Calculated properties

PET-OMat-S (machine-learned potential) gives ilmenite-type GeO₃Zn (R3̄, No. 148) (+2.4% (0001) biaxial strain, out-of-plane dimension fixed) a strain-induced change in total energy of 16.14 meV atom⁻¹ and a mean in-plane stress σ∥ (positive = tensile) of 9.894 GPa.
LDA gives Al3P2As (I-4m2) (+3% biaxial strain in the (001) plane) a cell volume per atom of 21.4 A^3/atom.
r2SCAN+D3(BJ) predicts that S₈TaV₂W (Pmm2, No. 25) has a DOS within ~0.4 eV of EF of 0.276 states/eV per atom, a spin polarization ratio near the Fermi energy of -28.04 % and a maximum atom-resolved spin moment of 1.249 μB.
r²SCAN gives SbTeY₂ (P4/mmm, No. 123) (with the lattice vectors of In₂SbTe) a nearest-neighbor distance averaged over all atoms of 3.050 angstrom and a mean distance between the yttrium site and the 6 closest atoms of 3.074 angstrom.
HSE06+D3(BJ) predicts that ordered PtTe₁.₅S₀.₅ (P3̄m1, No. 164) has a Voigt–Reuss–Hill shear modulus of 46.28 GPa, a VRH Young's modulus of 115.4 GPa, an elastic modulus C11 of 197.5 GPa, an elastic modulus C12 of 62.18 GPa, an elastic modulus C13 of 49.97 GPa and an elastic modulus C33 of 67.41 GPa.
GGA-PBEsol gives Al₂Ta₃Zr (Fmm2, No. 42) a bulk modulus B0 of 164 GPa.
MN12-SX gives ordered Cd₀.₁₂₅Zn₀.₈₇₅S₀.₅Se₀.₅ (P3m1, No. 156) a computed electronic band gap of 1.77 eV.
EAM (force field) predicts that A15 Ta3Au (Pm-3n) (+1% uniaxial strain along [001]) has a strain-induced change in total energy of 1.260 meV atom⁻¹ and an axial stress under uniaxial loading (tensile positive) of 2.125 GPa.
OFR2 predicts that B3As2Sb (I-4m2) (-2% biaxial strain in the (001) plane) has a strain-induced change in total energy of 10.68 meV atom⁻¹ and a mean in-plane stress σ∥ (positive = tensile) of -5.731 GPa.
PET-OMAD-S (machine-learned potential) predicts that ordered Hg₀.₂₅Zn₀.₇₅Se (Amm2, No. 38) has a κl,avg (300 K) of 2.528 W/m-K and an average κL at room temperature (isotopically pure) of 2.578 W/m-K.
HSE06 predicts that D03 Fe₃Ga (at a pressure of 6 GPa) has a cell volume per atom of 12.3 A^3/atom. As measured, Fe3Ga (Pm-3m) at ambient pressure has a volume of 12.67 Å³/atom (diffraction).
r2SCAN+rVV10 gives CsAgPbF6 (P312) an effective mass of electrons of 0.96 m0.
GGA-PBEsol predicts that AlB2-type B₂Sc (P6/mmm, No. 191) has a DOS within ~0.4 eV of EF of 0.295 states/eV per atom, a directionally averaged bare plasma frequency of 5.664 eV, a basal-plane Drude plasma energy ħω_p of 5.789 eV, a c-axis unscreened plasma energy of 5.406 eV, a direction-averaged resistivity scaling figure of merit (ρ0λ) of 9.666 10⁻¹⁶ Ω m² and a ρλ perpendicular to the c-axis of 9.163 10⁻¹⁶ Ω m².
EAM (force field) predicts that Ti2NiPd5 (I4/mmm) has a Voigt–Reuss–Hill shear modulus of 37.76 GPa, a VRH Young's modulus of 103.9 GPa, a highest Gamma-point phonon wavenumber of the calculated cell of 270.2 1/cm, a ΔH_mix relative to TiNi₃ (Pm3̄m) and TiPd₃ (Pm3̄m) of 20.80 meV atom⁻¹, a Poisson's ratio from the Hill-averaged bulk and shear moduli of 0.376 and an isotropic aggregate VP of 4.511 km s⁻¹.
HSE06 gives Ba₂O₄Si (I4/mmm, No. 139) a computed lowest direct bandgap of 4.733 eV.
r²SCAN gives Al₃AsSb₂ (P3m1, No. 156) (-2.4% (0001) biaxial strain) an a-axis lattice constant of 4.153 angstrom, a c of 10.56 angstrom, a D_calc of 4.204 g/cm³, a nearest-neighbor distance averaged over all atoms of 2.540 angstrom, a shortest Sb–neighbor distance in the first coordination shell of 2.601 angstrom and a maximum distance from Sb to its first-shell neighbors of 2.666 angstrom.
GGA-PBEsol gives CuAu-ordered In₀.₅Ga₀.₅Sb a lowest zone-center optical phonon frequency (negative if imaginary) of 42.14 1/cm, a κl,avg (300 K) of 12.23 W/m-K, a κL (⊥ c, 300 K) of 12.49 W/m-K, a c-axis phonon thermal conductivity κph at room temperature of 11.70 W/m-K and an average κL at room temperature (isotopically pure) of 12.33 W/m-K. In the lab, In0.5Ga0.5Sb (alloy, F-43m) shows a thermal conductivity of 0.053 W/(cm K) (polycrystal, 300 K).
GGA-PBEsol predicts that B₂Bi₇Ga₂In₃ (R3m, No. 160) has a DOS within ~0.4 eV of EF of 0.229 states/eV per atom.
MS-B86bl gives ordered Ga₁.₅Al₀.₅NP (R3m, No. 160) (remark: doubtful: it includes the strain energy of another functional's geometry) an E_form of -0.22 eV/atom.
GGA-PBEsol predicts that L10 RhV has an E_form of -0.37 eV/atom.
GFN1-xTB (tight binding) gives Ga4AlP5 (I-4m2) a cell volume per atom of 22.3 A^3/atom.
GW (G0W0 from r2SCAN) gives ordered Sr₀.₅Ca₀.₅O (R3̄m, No. 166) a computed lowest direct bandgap of 5.715 eV.
r2SCANh gives BaBiFSr (P4/nmm, No. 129) a computed lowest direct bandgap of 1.551 eV.
HISS predicts that Cu₂S₄SiSr (I4̄2m, No. 121) (+1.2% (001) biaxial strain) has a computed lowest direct bandgap of 2.937 eV, a strain-induced change in total energy of 1.319 meV atom⁻¹ and a mean in-plane stress σ∥ (positive = tensile) of 0.918 GPa. When unstrained Cu2S4SiSr (P31) is measured, the smallest direct gap is 3.4 eV (powder, diffuse reflectance).
HSE06 gives stannite CuInS₄Zn₂ (I4̄2m, No. 121) (uniaxial [110] strain of +1.6%) an a-axis lattice constant of 5.531 angstrom, a c of 10.91 angstrom, a D_calc of 4.352 g/cm³, a nearest-neighbor distance averaged over all atoms of 2.362 angstrom, a shortest In–neighbor distance in the first coordination shell of 2.469 angstrom and a maximum distance from In to its first-shell neighbors of 2.474 angstrom.
PET-OMAD-S (machine-learned potential) predicts that ordered Sn₀.₅Ge₂.₅C (R3m, No. 160) (+1.5% (0001) biaxial strain) has a cell volume per atom of 18.9 A^3/atom.
GGA-PBEsol gives Fe₃Ge₂MnNi₂ (Fmmm, No. 69) an a-axis lattice constant of 6.853 angstrom, a b-axis length of 7.162 angstrom, a c of 7.467 angstrom, a D_calc of 8.793 g/cm³ and a nearest-neighbor distance averaged over all atoms of 2.478 angstrom.
GGA-PBEsol predicts that F₆SnSr (R3̄, No. 148) (remark: without LO-TO splitting) has an ω_max(Γ) of 565 1/cm.
r²SCAN gives Br₆CdLi₂Sn (R3, No. 146) (-1.5% (101̄0) biaxial strain) (remark: without LO-TO splitting) an ω_max(Γ) of 239 1/cm.
PET-OMat-S+D3(BJ) (machine-learned potential) gives AsGa₄In₂P₃Sb₂ (C2, No. 5) (with the lattice vectors of In₂Al₄AsP₃Sb₂) a lowest zone-center optical phonon frequency (negative if imaginary) of 39.96 1/cm.
HSE06 predicts that Ba₂CoFeMn₂P₄ (C222, No. 21) has a bulk modulus B0 of 90 GPa.
GAM gives ordered In₀.₇₅Al₀.₂₅As₀.₅Sb₀.₅ (P3m1, No. 156) (+2% strain along [0001], no Poisson relaxation) (remark: without LO-TO splitting) an ω_max(Γ) of 296 1/cm.